Simulation summary

| compound | space group | case | method | remark | result | experimental value |
|---|---|---|---|---|---|---|
| zinc blende AlP | F-43m, #216 | - | GFN1-xTB (tight binding) | - | cell volume per atom 21.5 Å^3/atom | - |
| PtCoSi2 | Pmc2_1, #26 | - | r2SCAN meta-GGA | doubtful: it includes the strain energy of another functional's geometry | formation enthalpy -0.59 eV per atom | - |
| WSeTe | - | freestanding sheet, double layer, 180° relative rotation, Se facing a hollow of the other layer | HSE03 | doubtful | conduction band minimum below the vacuum level 3.23 eV | - |
| FePdPt2 | P4/mmm, #123 | - | EAM (force field) | - | C44 100.4 GPa; highest Gamma-point phonon wavenumber of the calculated cell 219.3 cm⁻¹; Hill-averaged Poisson ratio 0.370; longitudinal acoustic velocity (polycrystalline average) 4.657 km/s; polycrystalline shear wave velocity 2.114 km/s; elastic Debye temperature θ_D 295.3 K | - |
| MoTe2 | - | freestanding sheet | r²SCAN+rVV10 | - | computed minimum direct band gap 1.170 eV | - |
| MoS2 | - | sheet, two layers, parallel, S over S | PBE+D3(BJ) | - | a-axis length 3.150 angstrom; mean nearest-neighbour (NN) spacing 2.401 angstrom; distance between the outermost atomic planes 9.799 angstrom; distance between the centres of the two layers 6.661 angstrom | - |
| NbWSe2S2 | P3m1, #156 | 2/2 SL | r2SCAN meta-GGA | doubtful: it includes the strain energy of another functional's geometry | formation enthalpy -0.86 eV per atom | - |
| InGaS2 | - | freestanding sheet, bilayer, parallel stacking, S above a hollow site | rev-vdW-DF2 | doubtful | ionization potential (IP) 6.53 eV | - |
| GaS | - | freestanding sheet, 2L, θ = 180°, S atop Ga | PBE+D3 | - | ionization potential (IP) 5.78 eV | - |
| In2GaAlO6 | R3, #146 | - | DFT (PBE) | - | formation enthalpy -1.93 eV per atom | - |
| Hf2Zr2CN3 | C2/m, #12 | 2/2 SL | r2SCAN meta-GGA | - | cell volume per atom 12.0 Å^3/atom | - |
| SnGeSTe | P4mm, #99 | - | r2SCAN meta-GGA | doubtful: the gap is so narrow that the bands may be inverted | directional harmonic mean hole mass ⟨1/m_h*⟩⁻¹ 0.123 mₑ | - |
| ScBiSe2Te | - | freestanding sheet | r2SCAN meta-GGA | doubtful | ionization potential (IP) 6.55 eV | - |
| fluorite-type SrCl2 | Fm-3m, #225 | - | DFT (PBE) | - | computed band gap 5.26 eV | band gap = 7.5 eV (Cl K and L2) |
| TaS2 | - | sheet, two layers, parallel, S over Ta | PBE+D3(BJ) | - | a-axis length 3.306 angstrom; mean nearest-neighbour (NN) spacing 2.469 angstrom; distance between the outermost atomic planes 9.117 angstrom; distance between the centres of the two layers 5.979 angstrom | - |
| SnSSe | - | sheet | PBE0@PBE | - | computed band gap 2.41 eV | - |